[N12] CaS2 in Immm: volume = 22.6 A^3/atom
[r2SCAN meta-GGA] Ca2PbS3 in P-3m1: volume = 24.4 A^3/atom
[r2SCAN meta-GGA] PbTlTeI in R3m, No. 160: volume = 39.3 A^3/atom
[PET-MAD-S 1.6 (machine-learned potential)] Zr3GeO8 in I-42m: volume = 11.0 A^3/atom [experiment: volume 10.91 Å³/atom (diffraction)]
[PET-OMAD-S (machine-learned potential)] CdAg2SiTe4 in I-42m, No. 121: volume = 30.7 A^3/atom
[DFT (PBEsol)] Au3Ni in I4/mmm, No. 139: volume = 15.4 A^3/atom
[MACE-MPA-0 (machine-learned potential)] ScCoMnGe2 in F222: volume = 15.4 A^3/atom
[DFT (PBEsol)] ordered CuGa0.5Al0.5S2 in I-4, No. 82: volume = 18.2 A^3/atom
[r2SCAN meta-GGA] Mo2GeSi3 in P4/mmm: volume = 13.8 A^3/atom
[DFT (PBEsol)] NiIrZrSi2 in I-4m2, No. 119: volume = 14.3 A^3/atom
[MACE-MPA-0 (machine-learned potential)] Li2NaO3 in R32, No. 155: volume = 10.9 A^3/atom
[DFT (PBEsol)] Tl2Li3I5 in C2/m: volume = 32.5 A^3/atom
[DFT (PBEsol)] YBi3O2S4 in Cm: volume = 20.6 A^3/atom
[HSE06 hybrid DFT] Ag2AuCo in R3m, No. 160: volume = 16.6 A^3/atom
[AM05] ZrSnBr6 in R-3, No. 148: volume = 33.3 A^3/atom
[vdW-DF3-opt2] Mg2CdZnO4 in P-4m2: volume = 13.0 A^3/atom
[DFT (PBEsol)] AgNi4Zr in F-43m, No. 216, -1.2% biaxial strain in the (001) plane: volume = 12.6 A^3/atom
[DFT (PBEsol)] SnCa2S3 in P-3m1, No. 164: volume = 23.1 A^3/atom
[r2SCAN meta-GGA] Rh3YP in I4mm, No. 107: volume = 16.3 A^3/atom
[PET-OMAD-S (machine-learned potential)] NaCl-type SrO: volume = 16.8 A^3/atom [experiment: volume 17.01 Å³/atom (diffraction)]
[optB88-vdW] GaH3 in Immm, No. 71: volume = 9.6 A^3/atom
[GFN1-xTB (tight binding)] Sn in I4/mmm: volume = 36.2 A^3/atom [experiment: Sn (I41/amd): volume 27.05 Å³/atom (diffraction)]
[PET-MAD-S 1.6 (machine-learned potential)] Rb4SiCN4 in C2/m, No. 12: volume = 23.1 A^3/atom
[rVV10] ordered In0.25Ga0.75Te0.25Se0.5S0.25 in Cm, No. 8: volume = 27.9 A^3/atom
[DFT (PBEsol)] Bi3Ba2 in C2/m, No. 12: volume = 37.6 A^3/atom [experiment: Bi3Ba2 (Immm): volume 38.43 Å³/atom (293 K, diffraction)]
[optB86b-vdW] B2AsP in Cm, No. 8: volume = 12.8 A^3/atom
[PET-OMat-S (machine-learned potential)] CoMg in P4/mmm, No. 123: volume = 14.2 A^3/atom [experiment: CoMg (Fd-3m): volume 15.57 Å³/atom (diffraction)]
[HSE12s] In3AlAs4 in R3m, +0.8% uniaxial strain along [11-20]: volume = 27.0 A^3/atom
[GFN1-xTB (tight binding)] Pb6CdSTe6 in R3m, +1.5% biaxial strain in the (0001) plane: volume = 29.1 A^3/atom
[PET-MAD-S 1.6+D3(BJ) (machine-learned potential)] AgYCaSSe2 in Cmcm, No. 63: volume = 23.0 A^3/atom
[r2SCAN meta-GGA] ordered Mg0.4Cd0.6S in Imm2, No. 44, +1% biaxial strain in the (100) plane: volume = 24.5 A^3/atom
[DFT (PBEsol)] Cu2YMg2 in I4/mmm, No. 139: volume = 19.0 A^3/atom